Calculated properties

Calculations on terbium monobromide (TbBr) (R3̄m, rhombohedral) with r²SCAN+D4 yield a bulk modulus B0 of 25 GPa.

Calculations on MnCN2 (R-3m) with r2SCAN meta-GGA yield a bulk modulus B0 of 103 GPa.

Calculations on CoIn₄ (Im3̄m, cubic) with r²SCAN+rVV10 yield a bulk modulus B0 of 66 GPa.

Experimentally, SrFe4Sb12 (filled skutterudite, Im-3) has a bulk modulus of 91 GPa (300 K, high-pressure synchrotron powder XRD). With r2SCAN meta-GGA, we obtain for filled skutterudite SrFe₄Sb₁₂ (nonmagnetic calculation) a bulk modulus B0 of 92 GPa.

With r2SCAN meta-GGA, we obtain for Ca₂TiO₄ (Pbam, orthorhombic) a bulk modulus B0 of 143 GPa.

Calculations on ScPdZn (Cmcm) with r2SCAN meta-GGA yield a bulk modulus B0 of 114 GPa.

Experimentally, Ge3N4 (Fd-3m) has a bulk modulus of 322 GPa (laser ultrasonics). Calculations on γ-Ge3N4 (Fd-3m) with r2SCAN meta-GGA yield a bulk modulus B0 of 247 GPa.

Experiment gives WN (P-6m2) a bulk modulus of 342 GPa (powder, hydrostatic volume compression). Calculations on hexagonal tungsten mononitride (P6̄m2, hexagonal) with r2SCAN meta-GGA yield a bulk modulus B0 of 402 GPa.